Ti2VSi2 (P4/mbm), +1% [110] uniaxial strain
functional: MACE-MPA-0 (machine-learned potential)
strain energy per atom: 1.064 meV atom⁻¹
uniaxial normal stress (compression negative): 2.322 GPa

GaAlN2 (P4/mmm), +1% biaxial strain in the (100) plane
functional: PBEsol+D3(BJ)
average volume per atom: 8.8 Å3/atom

MgCuInSn (P3m1)
functional: SOGGA
heat of formation: -0.06 eV atom⁻¹

Cu2Si (Cmcm)
functional: DFT (LDA)
N(E) within ~0.2 eV of E_F: 0.191 states/eV per atom
total-energy difference E − E_P-62m: -20.10 meV atom⁻¹

LaBN2 (R-3m), -0.75% (10-10) biaxial strain
functional: DFT (r2SCAN)
strain perpendicular to the (10-10) plane: 0.663 %

AuIrSe2 (R-3m)
functional: PET-OMAD-S (machine-learned potential)
bulk modulus: 105 GPa

W2IrRh (P4/mmm)
functional: PET-OMAD-S (machine-learned potential)
average volume per atom: 14.6 Å3/atom

Cd4SnSe5 (I4/mmm), +2% uniaxial strain along [110]
functional: DFT (PBEsol)
lowest optical phonon frequency at Γ (imaginary shown as negative): 28.12 cm^-1

zinc blende boron arsenide, at a pressure of 3 GPa
functional: AM05
remark: without LO-TO splitting
highest optical phonon frequency at Γ: 708 cm^-1
experiment: BAs (zinc blende, F-43m) at ambient pressure: highest zone-centre phonon 697.7 cm⁻¹ (single crystal, Raman spectroscopy)

CsH2I (Pmmn), +2.4% (001) biaxial strain
functional: DFT (LDA)
calculated band gap E_g: 4.42 eV

KNaTiF6 (P312), +3% (10-10) biaxial strain
functional: hybrid DFT (HSE06)
calculated E_g (direct): 7.291 eV

SrCaSn2O6 (Imm2)
functional: HISS
calculated E_g (direct): 4.771 eV